Simulation summary

- YScPd2 (Fm-3m), on the lattice of YScCu2: r2SCAN electrical resistivity at 300 K 11.1 μΩ cm
- Ti$_2$NiB$_2$ (P4/mbm): PBEsol electrical resistivity at 300 K 45.3 μΩ cm
- Hf$_2$Nb$_2$N$_3$ (I4/mmm): r2SCAN electrical resistivity at 300 K 27.3 μΩ cm
- MgScRh (I4mm): PBEsol (remark: doubtful) electrical resistivity at 300 K 24.8 μΩ cm
- W$_4$TaN$_5$ (P$\bar{6}$m2): r2SCAN (remark: doubtful) electrical resistivity at 300 K 80.6 μΩ cm
- HfTiMoNi (P4mm), on the lattice of HfTiMoPd: PBEsol electrical resistivity at 300 K 29.3 μΩ cm
- TiTaW2Mo4 (P4/mmm): r2SCAN electrical resistivity at 300 K 5.1 μΩ cm
- Ti3V3Al2C4 (P-3m1), on the lattice of Ti3Ta3Al2C4: PBEsol electrical resistivity at 300 K 31.0 μΩ cm
- Ba$_2$Sb (Fm$\bar{3}$m): PBEsol (remark: doubtful: two programs disagree under PBEsol) electrical resistivity at 300 K 62.7 μΩ cm
- PtPd$_2$ (P$\bar{3}$m1): PBEsol electrical resistivity at 300 K 8.7 μΩ cm
- Hf2ZrN2 (R3m): r2SCAN electrical resistivity at 300 K 96.5 μΩ cm
- MgScAuPt (P4mm), on the lattice of MgScIrPt: r2SCAN electrical resistivity at 300 K 12.2 μΩ cm
- TiRu$_7$ (Cmm2): r2SCAN electrical resistivity at 300 K 28.3 μΩ cm
- Ru$_2$Ni (P$\bar{3}$m1), +2.4% biaxial strain in the (0001) plane, other dimensions held: PBEsol electrical resistivity at 300 K 19.7 μΩ cm
- orthorhombic tungsten phosphide, -2% uniaxial strain along [100]: r2SCAN electrical resistivity at 300 K 40.4 μΩ cm [experimental value: unstrained WP (orthorhombic MnP-type (B31), Pnma): resistivity = 40 μΩ cm (single crystal, 295 K, four-probe resistivity)]
- CaYCuZn (F-43m): PBEsol electrical resistivity at 300 K 23.0 μΩ cm